Lu7Ir5Te8 in Amm2 by r2SCAN meta-GGA → cell volume per atom 25.7 Å³/atom
C2 Ca1 O3 Tm4 in R3̄m by r2SCAN meta-GGA (remark: 4f moments left out) → net magnetic moment μ 0.00 μ_B/atom
CaNiCr2O6 in C2/c by GGA-PBE → theoretical density 4.11 g cm⁻³, formation energy with respect to competing phases 122 meV atom⁻¹, cohesive energy 5.26 eV atom⁻¹
Lu2 Mn6 O9 in Cmcm by r2SCAN+U → formation energy per atom -2.49 eV atom⁻¹
Cr1 O3 Zn1 in P1̄ by r2SCAN+rVV10 → formation energy per atom -1.97 eV atom⁻¹
Bi1 Cd1 I1 O2 in Cmcm by HSE06 hybrid DFT → theoretical energy gap 2.45 eV; vs experiment: Bi1 Cd1 I1 O2 (alloy, I4/mmm): band gap 2.52 eV (nanostructure, optical absorption edge)
LaRhTe in Pnma by r2SCAN meta-GGA → theoretical density 8.23 g cm⁻³, cohesive energy 5.16 eV atom⁻¹, N(E_F) 0.033 per eV per atom
silicon pyrophosphate in P6₃/m by GGA-PBE → net magnetic moment μ 0.00 μ_B/atom
Br1 O3 Sr2 Tl1 in P6̄m2 by r2SCAN meta-GGA → net magnetic moment μ 0.00 μ_B/atom
Ca1 Cu1 Fe2 O5 in P2₁/m by r2SCAN meta-GGA → theoretical density 5.20 g cm⁻³, formation energy with respect to competing phases 36 meV atom⁻¹, cohesive energy 5.09 eV atom⁻¹
potassium hexaiodotellurate in P4/mnc by r2SCAN+rVV10 → theoretical minimum direct energy gap 1.93 eV
B6 Mg1 Y1 in Cmmm by r2SCAN meta-GGA → formation energy per atom -0.33 eV atom⁻¹
Cs2VCl5 in P4/mmm by r2SCAN+U+rVV10 → cell volume per atom 32.3 Å³/atom
BaZn2Sb2 in Pnma by r2SCAN meta-GGA → cell volume per atom 27.9 Å³/atom
Sr2La2N3Cl in R-3m, no spin by HSE06 hybrid DFT → cell volume per atom 20.5 Å³/atom
Ba2 Ca2 Li1 N3 in P3m1 by rev-vdW-DF2 → net magnetic moment μ 0.00 μ_B/atom